First-principles data

Crystal	Space group	Method	Result	experiment
Zn2CaN2	P-3m1, trigonal	r2SCAN+rVV10	formation energy per atom -0.60 eV atom⁻¹	-
half-Heusler SnPtMn	F-43m, cubic	DFT-HSE06	mean atomic volume 20.4 Å3/atom	volume = 20.48 Å³/atom (diffraction)
Cd3Cs2Te4	Ibam, orthorhombic	DFT (LDA)	mean atomic volume 35.3 Å3/atom	volume = 37.08 Å³/atom (diffraction)
CdK3B5O10	P21/c, monoclinic	rVV10	formation energy per atom -2.36 eV atom⁻¹	-